Simulation summary

- cubic iron tantalum germanide (Fe<sub>2</sub>TaGe) [#225]: r2SCAN meta-GGA electrons per atom (filled shells, Fe 3d) 7.0, band centre from the Fermi level (filled shells, Fe 3d) -2.22 eV, electrons per atom (filled shells, Ta 5d) 4.1, band centre from the Fermi level (filled shells, Ta 5d) -3.34 eV, electrons per atom (filled shells, Ge 4s) 1.3, band centre from the Fermi level (filled shells, Ge 4s) -10.51 eV
- hexagonal tantalum niobium boride (Ta<sub>2</sub>NbB<sub>6</sub>) [#191]: r2SCAN meta-GGA field gradient Vzz (Ta) 10.2 ×10²¹ V/m², field gradient's asymmetry (Ta) 0.00, quadrupole coupling size (Ta) 782 MHz, highest NQR line (Ta) 167 MHz, field gradient Vzz (Nb) 4.17 ×10²¹ V/m², field gradient's asymmetry (Nb) 0.00
- Er5Ni2Te2 [Cmcm]: r2SCAN meta-GGA mean interband ε2 from 800 to 2500 nm 24
- Np2Se5 [P42/nmc]: r2SCAN meta-GGA volume 24 Å³ per atom [measured: volume 22.57 Å³/atom (100 K, diffraction)]
- cubic manganese cobalt arsenide (MnCo<sub>2</sub>As) [#225]: r2SCAN meta-GGA volume 12 Å³ per atom
- cubic intermetallic Fe<sub>7</sub>Ni [#229]: r2SCAN meta-GGA mean Bader basin volume (Fe) 11.5 Å³, mean Bader basin volume (Ni) 12.5 Å³
- C12H8Cl2FeO4S8 [P-1]: r2SCAN+rVV10 formation energy -0.2 eV per atom
- monoclinic intermetallic TaPt<sub>2</sub>Cu<sub>2</sub> [#12]: r2SCAN meta-GGA bulk modulus 230 GPa
- tetragonal Br2 Cs2 K2 O1 [#139]: r2SCAN+rVV10 mean Bader charge (Cs) 0.78 e, mean Bader charge (K) 0.80 e, mean Bader charge (O) -1.49 e, mean Bader charge (Br) -0.84 e
- tetragonal intermetallic Ti<sub>3</sub>RhGa<sub>2</sub> [#123]: r2SCAN meta-GGA states at the Fermi level 0.67 per eV per atom
- orthorhombic potassium barium protactinium sulfide (KBa<sub>2</sub>PaS<sub>5</sub>) [#71]: r2SCAN+rVV10 volume 32 Å³ per atom
- orthorhombic Al3 Rh1 Sc2 Si2 Y1 [#38]: r2SCAN meta-GGA reflectance (450 nm) 51 %, reflectance (550 nm) 47 %, reflectance (633 nm) 49 %, reflectance (650 nm) 49 %